MACE-MPA-0 (machine-learned potential) gives HfZrCrN3 (I4mm) an atomic volume of 11.1 Å³/atom.
MACE-MPA-0 (machine-learned potential) gives β-quartz SiO2 (+1.5% biaxial strain in the (10-10) plane) (remark: without LO-TO splitting) a highest optical phonon frequency at Γ of 1152 1/cm. In the lab, unstrained SiO2 (P42/mnm) shows a highest zone-centre phonon of 966.2 cm⁻¹ (Raman).
DFT (PBE) predicts that GaY2BN4 (P3m1) has a hole effective mass (harmonic mean over directions) of 1.303 m0.
TPSS gives GeSi3C3Sn (Pm) (-0.75% uniaxial strain along [001]) a DOS within ~0.4 eV of EF of 0.077 states/eV per atom.
GW (G0W0 from PBE) predicts that WS2 (P63/mmc) (-3% biaxial strain in the (0001) plane, other dimensions held) has a computed band gap of 1.23 eV. Experiment gives unstrained WS2 (2H, P63/mmc) a band gap of 1.35 eV (bulk).
rSCAN gives LaB6 (Pm-3m) (-3% biaxial strain in the (111) plane) a DOS within ~0.2 eV of EF of 0.110 states/eV per atom.
PET-MAD-S 1.6+D3(BJ) (machine-learned potential) predicts that ordered GaTe0.25Se0.25S0.5 (P3m1) (-3% biaxial strain in the (0001) plane) has an atomic volume of 23.1 Å³/atom.
r2SCAN+D3(BJ) predicts that Nb3ReS4Se4 (P3m1) (-2% biaxial strain in the (0001) plane) has an atomic volume of 19.6 Å³/atom.
optB88-vdW predicts that Pt2Pd3Ge2Sn3 (P3m1) (at 4 GPa) has an atomic volume of 20.6 Å³/atom.
PET-OMat-S (machine-learned potential) predicts that spinel CdCr2S4 (Fd-3m) (+1.5% biaxial strain in the (001) plane) (remark: without LO-TO splitting) has a highest optical phonon frequency at Γ of 364 1/cm. Measurements on unstrained CdCr2S4 (cubic spinel, Fd-3m) find a highest zone-centre phonon of 396 cm⁻¹ (single crystal, Raman scattering).
PET-MAD-S 1.6 (machine-learned potential) predicts that BAlAsSb (P3m1) has a G_Hill of 52.36 GPa, a Hill Young's modulus EH of 128.2 GPa, an elastic constant C11 of 154.5 GPa, an elastic constant C12 of 43.17 GPa, an elastic constant C13 of 26.06 GPa and an elastic constant C33 of 199.6 GPa.
DFT (PBEsol) predicts that Sn (Pm-3m) has an atomic volume of 27.9 Å³/atom. In the lab, Sn (I41/amd) shows a volume of 27.06 Å³/atom (298 K, diffraction).